According to PBEsol, D022 VNi3 (I4/mmm) (-0.5% uniaxial strain parallel to [001]) has a N(E) within ~0.2 eV of E_F of 0.654 states/eV per atom, a mean Fermi velocity ⟨v_F⟩ of 2.745 10⁵ m/s, an E_strain of 0.209 meV atom⁻¹ and an axial stress under uniaxial loading (tensile positive) of -1.138 GPa.
At the r2SCAN level, IrSi (Pm-3m) shows a N(E) within ~0.2 eV of E_F of 1.096 states/eV per atom and a mean Fermi velocity ⟨v_F⟩ of 3.574 10⁵ m/s.
According to PBE, PdRu3Si2 (P-3m1) (under an applied pressure of 3 GPa) has a N(E) within ~0.2 eV of E_F of 0.652 states/eV per atom.
At the PBEsol level, Sn4ZnTe5 (I4/mmm) shows a N(E) within ~0.2 eV of E_F of 0.151 states/eV per atom.
At the PBE level, TaNb2C3 (Immm) (-2.4% biaxial strain in the (100) plane) shows a N(E) within ~0.2 eV of E_F of 0.332 states/eV per atom, an E_strain of 27.24 meV atom⁻¹ and an avg. in-plane stress (+ = tension) of -16.66 GPa.
According to PBEsol, L12 Fe3Pt (-1% uniaxial strain parallel to [001]) has a N(E) within ~0.2 eV of E_F of 1.156 states/eV per atom, a spin polarisation of the electronic states near the Fermi level of -35.62 %, a largest local spin magnetic moment μ_spin of 2.529 μB, an E_strain of 0.289 meV atom⁻¹ and an axial stress under uniaxial loading (tensile positive) of -0.717 GPa. Measurements on unstrained Fe3Pt (Pm-3m) find an ordered moment of 2.7 μB (for Fe).
According to RPBE, FeB-type HfSi ((100) in-plane biaxial strain of +1.2%) has a N(E) within ~0.2 eV of E_F of 0.217 states/eV per atom.
At the LDA level, Ni3CuSn2 (P-6m2) shows a N(E) within ~0.2 eV of E_F of 0.435 states/eV per atom.
At the WC level, Ru3Rh (P-6m2) ((0001) in-plane biaxial strain of -0.5%) shows a N(E) within ~0.2 eV of E_F of 0.889 states/eV per atom and a mean Fermi velocity ⟨v_F⟩ of 5.246 10⁵ m/s.
At the PBEsol+D3(BJ) level, InGaNAs (P3m1) shows a N(E) within ~0.2 eV of E_F of 0.118 states/eV per atom.
At the r2SCAN level, fcc Ir (Fm-3m) shows a N(E) within ~0.2 eV of E_F of 0.882 states/eV per atom, a mean Fermi velocity ⟨v_F⟩ of 8.176 10⁵ m/s and a m.p. of 2352 K. In the lab, it shows a melting point of 2713 K (Pirani technique).
According to PBE, SrAl2PbO6 (P4/mmm) (on the lattice of BaAl2PbO6) (remark: doubtful: the average over energy may be far from the value at the Fermi level itself, and can even change the other way) has a N(E) within ~0.2 eV of E_F of 0.738 states/eV per atom.
At the PBE level, MoRu2Al (Fm-3m) shows a N(E) within ~0.2 eV of E_F of 0.968 states/eV per atom, a mean Fermi velocity ⟨v_F⟩ of 2.390 10⁵ m/s, an arithmetic mean of the Voigt and Reuss shear moduli of 85.49 GPa, an E_VRH of 229.5 GPa, an elastic stiffness constant C11 of 321.5 GPa and an elastic stiffness constant C12 of 203.3 GPa.
According to r2SCAN, ScPd2In (Fm-3m) (on the lattice of ScAg2In) has a N(E) within ~0.2 eV of E_F of 0.520 states/eV per atom and a mean Fermi velocity ⟨v_F⟩ of 6.652 10⁵ m/s.
According to PBEsol, LaGa2 (P6/mmm) has a N(E) within ~0.2 eV of E_F of 0.569 states/eV per atom and a mean Fermi velocity ⟨v_F⟩ of 4.471 10⁵ m/s.
According to PBEsol, MnCuCd2 (P4/mmm) has a N(E) within ~0.2 eV of E_F of 0.660 states/eV per atom, a spin polarisation of the electronic states near the Fermi level of -44.40 % and a largest local spin magnetic moment μ_spin of 3.324 μB.
According to r²SCAN+rVV10, Co (Fm-3m) has a N(E) within ~0.2 eV of E_F of 0.644 states/eV per atom, a mean Fermi velocity ⟨v_F⟩ of 5.473 10⁵ m/s, a spin polarisation of the electronic states near the Fermi level of -60.51 %, an arithmetic mean of the Voigt and Reuss shear moduli of 115.1 GPa, an E_VRH of 294.7 GPa and an elastic stiffness constant C11 of 303.9 GPa. As measured, Co (Fm-3m) has a Young's modulus of 199.7 GPa (β (fcc), 298 K) and a C11 of 225 GPa (298 K). As measured, Co (P63/mmc) has a shear modulus of 80 GPa (298 K).
At the rSCAN level, WMoP2I2 (P-6m2) shows a N(E) within ~0.2 eV of E_F of 0.559 states/eV per atom.
At the WC level, Hg (P6/mmm) (+1.6% uniaxial strain parallel to [0001]) (remark: doubtful) shows a N(E) within ~0.2 eV of E_F of 0.188 states/eV per atom.
At the LDA level, Ba2HfRuO6 (P4/mmm) (remark: not the ground state) shows a N(E) within ~0.2 eV of E_F of 0.462 states/eV per atom, a spin polarisation of the electronic states near the Fermi level of 6.21 % and a largest local spin magnetic moment μ_spin of 0.260 μB.
At the PBEsol level, ZrWTe8 (P422) (+2% biaxial strain in the (110) plane, other dimensions held) shows a N(E) within ~0.2 eV of E_F of 0.298 states/eV per atom, an E_strain of 6.454 meV atom⁻¹ and an avg. in-plane stress (+ = tension) of 1.738 GPa.
At the LDA level, LiAg2Sb (Fm-3m) shows a N(E) within ~0.2 eV of E_F of 0.117 states/eV per atom.
At the PBEsol+D3 level, CdBe2Ge2 (P4/nmm) (remark: doubtful) shows a N(E) within ~0.2 eV of E_F of 0.172 states/eV per atom.
At the AM05 level, Ag3Pd3Sn2 (Pmm2) shows a N(E) within ~0.2 eV of E_F of 0.378 states/eV per atom.